First-principles data

## ordered Cd$_{0.5}$Zn$_{0.5}$Te [#122]
r2SCAN meta-GGA results
atomic volume: 31.9 Å3/atom

## Pd$_{3}$Te$_{2}$ [#155]
DFT (PBEsol) results
atomic volume: 20.8 Å3/atom

## ScAlO$_{3}$ [#185]
r2SCAN meta-GGA results
atomic volume: 10.2 Å3/atom
experiment: ScAlO3 (Pnma): volume 9.30 Å³/atom (293 K, diffraction)

## Sr$_{3}$Nb$_{6}$F$_{20}$ [#165]
r2SCAN meta-GGA results
atomic volume: 16.0 Å3/atom

## Sr$_{2}$GeVO$_{6}$ [#139]
r²SCANh results
atomic volume: 11.2 Å3/atom

## GdSb$_{11}$As$_{12}$Te$_{36}$ [#8]
r²SCAN+rVV10 results
atomic volume: 31.6 Å3/atom

## Ca$_{2}$YAu$_{2}$O$_{4}$Cl [#164]
r2SCAN meta-GGA results
atomic volume: 17.9 Å3/atom

## LiSrMgGaSe$_{4}$ [#82]
r2SCAN meta-GGA results
atomic volume: 24.8 Å3/atom

## Ag$_{2}$Nb$_{3}$AsS$_{6}$ [#38]
r2SCAN meta-GGA results
atomic volume: 19.2 Å3/atom

## InGaI$_{3}$ [#14]
r²SCAN+rVV10 results
atomic volume: 38.5 Å3/atom

## MgRhIn2 [Cmcm]
r2SCAN meta-GGA results
atomic volume: 20.0 Å3/atom

## Sc$_{2}$CoIrSi$_{2}$ [#26]
r2SCAN meta-GGA results
atomic volume: 15.3 Å3/atom

## NaZn5V5O17(SO4) [P1]
r²SCANh results
atomic volume: 12.1 Å3/atom

## Dy2O3 [R-3m], no spin
r2SCAN meta-GGA results
atomic volume: 13.5 Å3/atom
experiment: Dy2O3 (Ia-3): volume 15.01 Å³/atom (diffraction)

## GdPaO4 [P4/mmm]
r2SCAN meta-GGA results
atomic volume: 13.1 Å3/atom

## Ba$_{3}$Pb$_{2}$O$_{3}$ [#63]
r²SCAN+rVV10 results
atomic volume: 23.4 Å3/atom